Computed values

We ran DFT-r2SCAN on GaAl₂B₃N₆ (P3m1) (+3% shear strain between [11-20] and [1-100]) and found that its hole mass (harmonic mean over directions) is 0.718 m_e, its energy relative to the unstrained cell is 2.744 meV/atom and its shear stress is 3.424 GPa.
We ran rev-vdW-DF2 on SbMnSe3 (C2/m) and found that its volume is 24.0 Å³/atom.
When Ti₃MoSi₃Ge (Pmm2) (+1.6% biaxial strain in the (100) plane) is calculated with DFT-PBEsol, the density of states within about 0.2 eV of the Fermi level is 0.614 states/eV per atom, the energy relative to the unstrained cell is 4.116 meV/atom and the mean in-plane stress, positive in tension is 2.898 GPa.
We ran revPBE on Ti₂NbTaSi₄ (Pmmm) and found that its density of states within about 0.2 eV of the Fermi level is 0.533 states/eV per atom.
We ran PET-OMAD-S (machine-learned potential) on Hf3Ti2N5 (R-3m) (-2.25% biaxial strain in the (0001) plane) and found that its energy relative to the unstrained cell is 13.72 meV/atom and its mean in-plane stress, positive in tension is -9.670 GPa.
We ran DFT-PBE on Co₂Ag₂Al₃ (Cm) (+2% uniaxial strain along [001]) and found that its lattice constant a is 11.40 Å, its lattice constant b is 2.840 Å, its lattice constant c is 6.947 Å, its density is 6.633 g/cm³, its mean distance to the nearest neighbour is 2.493 Å and its shortest distance from Ag to its first shell of neighbours is 2.593 Å.
We ran DFT (LDA) on Fe₇Si₄ (P6̄m2) and found that its density of states within about 0.4 eV of the Fermi level is 1.048 states/eV per atom, its spin polarisation near the Fermi level is -28.48 % and its largest spin moment on one atom is 2.022 μB.
We ran PET-OMat-S (machine-learned potential) on CuRuRhNi (F4̄3m) and found that its volume is 12.9 Å³/atom.
When Heusler LuAu₂In (-3% biaxial strain in the (001) plane) is calculated with SevenNet-l3i5 (machine-learned potential), the volume is 20.5 Å³/atom. Experiment gives unstrained LuAu2In (Fm-3m) a volume of 19.84 Å³/atom (diffraction).
When a 2D form of carbon (+2.4% biaxial strain in its plane) is calculated with CHGNet 0.3.0 (machine-learned potential), the lowest optical phonon at the zone centre (negative if imaginary) is 516.0 cm⁻¹.
When ordered Hf₀.₆Zr₀.₄C (R3̄m) (+2% uniaxial strain along [0001], other dimensions held) is calculated with DFT-PBEsol, the density of states within about 0.2 eV of the Fermi level is 0.150 states/eV per atom, the energy relative to the unstrained cell is 7.013 meV/atom and the uniaxial stress, positive in tension is 9.116 GPa.
We ran DFT-PBEsol on Mg₃ZnSi₄P₈ (P1) and found that its formation energy is -0.38 eV/atom.
When Si₇C₉ (Pmm2) (at 0.5 GPa) is calculated with r2SCAN+rVV10, the longest distance from C to its first shell of neighbours is 1.715 Å and the change in volume is -1.344 %.
We ran DFT-PBEsol on CuAl3 (I4/mmm) (on the lattice of AgAl3) and found that its density of states within about 0.2 eV of the Fermi level is 0.353 states/eV per atom, its mean Fermi velocity is 12.83 10⁵ m/s, its Drude plasma energy (mean over directions) is 10.20 eV, its Drude plasma energy (in the basal plane) is 10.35 eV, its Drude plasma energy (along c) is 9.907 eV and its resistivity times mean free path, ρλ (mean over directions) is 6.524 10⁻¹⁶ Ω m².
When NbMoS₃Se (P3m1) is calculated with r2SCAN+rVV10, the density of states within about 0.2 eV of the Fermi level is 0.440 states/eV per atom.
We ran DFT-PBEsol on ordered In₁.₅Ga₀.₅O₃ (R3̄) (R-3 order with 50% unlike pairs) and found that its energy relative to the R3 order is 7.210 meV/atom.
We ran DFT-PBEsol on Fe2CoNi (P4mm) (+3% uniaxial strain along [110]) and found that its lattice constant a is 2.931 Å, its lattice constant c is 15.55 Å, its density is 8.559 g/cm³, its mean distance to the nearest neighbour is 2.416 Å, its shortest distance from Fe to its first shell of neighbours is 2.403 Å and its longest distance from Fe to its first shell of neighbours is 2.931 Å.
We ran DFT-r2SCAN on h-BN (P63/mmc) and found that its theoretical band gap is 4.15 eV. Experiment gives it a band gap of 6.4 eV (hexagonal, approximate).
When HfCoNiSi₂ (F222) (F222 order) is calculated with DFT-PBE, the density is 8.673 g/cm³, the mean distance to the nearest neighbour is 2.369 Å, the lattice constant a is 5.266 Å, the lattice constant b is 9.699 Å and the lattice constant c is 15.85 Å.
When nickel is calculated with DFT (LDA), the density of states within about 0.2 eV of the Fermi level is 1.607 states/eV per atom, the mean Fermi velocity is 2.929 10⁵ m/s, the spin polarisation near the Fermi level is -78.53 %, the shear modulus (Hill average) is 114.1 GPa, the Young's modulus (Hill average) is 298.0 GPa and the elastic constant C11 is 349.2 GPa. Experiment gives it a shear modulus of 76 GPa (typical value), a Young's modulus of 207 GPa and a C11 of 261.4 GPa (single crystal, 4 K, 10 MHz pulse-echo).
We ran DFT-PBE on WNbVSi6 (P2) and found that its formation energy is -0.44 eV/atom.
We ran DFT-PBEsol on AgAlZr₂O₆ (P4/mmm) (remark: doubtful: it includes the strain energy of another functional's geometry) and found that its formation energy is -2.16 eV/atom.
We ran DFT-PBEsol on WMoSe₂Te₂ (P6̄m2) (remark: doubtful: it includes the strain energy of another functional's geometry) and found that its formation energy is -0.38 eV/atom.
We ran PET-OMAD-S (machine-learned potential) on Ge₄ScBi₃Te₁₀ (Pm) (+1.5% biaxial strain in the (001) plane) and found that its energy relative to the unstrained cell is 3.880 meV/atom and its mean in-plane stress, positive in tension is 1.312 GPa.